DFT results

Cu3Sn4 (C2/m), +1.12% shear strain between [100] and [010] by DFT-PBEsol => calculated band gap Eg 0.00 eV
AlLi₂ (Cmmm) by HISS => calculated band gap Eg 0.00 eV
InTe₂Tl (I-4m2), at the lattice parameters of CsInTe₂ by GW (G0W0@HSE06) => calculated band gap Eg 1.25 eV [measured: unstrained InTe2Tl (I4/mcm): band gap = 0.86 eV (indirect)]
Ag₂BaGeSSe₃ (P1), under uniaxial strain of -1% in the [100] direction by evGW0@r²SCAN => calculated band gap Eg 1.35 eV
GaAl5PAs5 (P3m1), +2.4% biaxial strain in the (0001) plane by evGW0@r²SCAN => calculated band gap Eg 2.05 eV
Cd₄Se₄SnTe (R3m) by DFT-HSE06 => calculated band gap Eg 0.00 eV
O₂Y (C2/m), at the lattice parameters of LuO₂ by DFT-HSE06 => calculated band gap Eg 5.87 eV
Ag₂LiMg₄ (R-3m), at the lattice parameters of Mg₄PdAg₂ by HSEsol+SOC => calculated band gap Eg 0.00 eV
Cu₂GaMg (P4/mmm) by HISS => calculated band gap Eg 0.00 eV
Br₂CdCl₂Cs₂ (I4/mmm) by DFT-HSE06 => calculated band gap Eg 4.02 eV
In₆ScZr (P4/mmm) by optB88-vdW => calculated band gap Eg 0.00 eV
Ge₂O₇Y₂ (C2/m), ε_biax = -1% in the (001) plane by evGW0@r²SCAN => calculated band gap Eg 6.87 eV
delafossite CuO₂Y (R-3m) by LDA+U => calculated band gap Eg 3.29 eV [measured: CuO2Y (phase not stated): optical gap = 3.5 eV]
MgCd3S4 (R3m), -3% biaxial strain in the (10-10) plane by HISS => calculated band gap Eg 2.92 eV
NbZr3C2N2 (Cmmm) by DFT-HSE06 => calculated band gap Eg 0.00 eV
Pt3Cd (P-6m2) by HSEsol => calculated band gap Eg 0.00 eV
PdPtSr₂ (R3m), at the lattice parameters of Sr₂PdCu by r²SCAN+D3(BJ) => calculated band gap Eg 0.00 eV
RbKCa2As2 (P4mm), on the lattice of RbKCa2P2 by DFT-HSE06 => calculated band gap Eg 2.23 eV
Bi2S2Te (C2/m) by rVV10 (remark: doubtful: it relaxed to a cell whose proportions differ from the given one's by over 8%) => calculated band gap Eg 0.90 eV
alpha-Ca, under uniaxial strain of +3% in the [111] direction by GW (G0W0@PBEsol) => calculated band gap Eg 0.00 eV [measured: unstrained Ca (Fm-3m): band gap = 0 eV (a metal, no gap)]
Pb₂S₂SnTe (P-3m1), under uniaxial strain of +1.2% in the [0001] direction by DFT-PBEsol => calculated band gap Eg 0.00 eV
Au₂CTi₂ (R-3m) by PBEsol+DMFT => calculated band gap Eg 0.00 eV
LuTaO4 (Cmc21) by RS-DDH => calculated band gap Eg 5.75 eV
GeHfO₈Ti₂ (Pmmm) by CAM-B3LYP => calculated band gap Eg 6.07 eV
zincite (OZn) by DFT-HSE06 => calculated band gap Eg 2.51 eV [measured: band gap = 3.37 eV (wurtzite, bulk)]
GeNV₂ (P6₃/mmc) by MS-PBEl => calculated band gap Eg 0.00 eV [measured: band gap = 0 eV (metallic, no gap)]
HfNbSe3Te (P3m1) by HSE12 => calculated band gap Eg 0.00 eV
Sr2SCl2 (R-3m) by HSE06+D3(BJ) => calculated band gap Eg 4.88 eV
AlGa₃NbZr (R3m) by PBEsol+DMFT => calculated band gap Eg 0.00 eV
Cd₃Zr₂ (P4/nmm) by MS-PBEl => calculated band gap Eg 0.00 eV
Al2GeS (I-42d) by AM05 => calculated band gap Eg 1.13 eV
HfS₂Te₂Zr (P3m1) by optPBE-vdW => calculated band gap Eg 0.00 eV